rhombohedral ZrHgS2 (R-3m) by B3PW91 => theoretical smallest direct gap 1.155 eV
In4BaAs2 (R-3m), on the lattice of Li4BaAs2 by HSE06 => theoretical band gap 0.0 eV
hexagonal Ni6Ge2Si (P-62m) by PET-OMat-S (machine-learned potential) => lowest optical phonon at the zone centre (negative if imaginary) 112.0 cm⁻¹
rhombohedral Rh2Pt3Cu2 (R3m) by PBEsol => volume 14 Å³/atom
CsCl-type PbTe by r²SCAN => reflectance at 589 nm 60.36 %, refractive index at 589 nm 5.612, extinction coefficient at 589 nm 3.593, refractive index at 193 nm 0.914, extinction coefficient at 193 nm 2.033; vs expt.: PbTe (Fm-3m): refractive index 5.48 (at 18520 nm)
TaMoNiAl (F-43m) by PET-OMat-S (machine-learned potential) => shear modulus (Hill average) 69.70 GPa, Young's modulus (Hill average) 185.7 GPa, elastic constant C11 253.4 GPa, elastic constant C12 149.1 GPa, elastic constant C44 84.68 GPa, Poisson's ratio (Hill average) 0.332
Sr2ZrSnO6 (C2/m) by r²SCAN => bulk modulus 163 GPa
CrP2 (P-6m2) by HSE06 => theoretical band gap 0.5 eV
rhombohedral In4AlN4As (R3m), +1.2% uniaxial deformation along [0001] by r²SCAN => volume 17 Å³/atom
rhombohedral AgInSeTe (R3m) by TM => energy of formation -0.2 eV/atom
SnGeSc4S8 (R3m) by r²SCAN => mean electron mass 0.90 m_e
L12 Ag3In by PET-OMAD-S (machine-learned potential) => volume 18 Å³/atom; vs expt.: volume 17.79 Å³/atom (diffraction)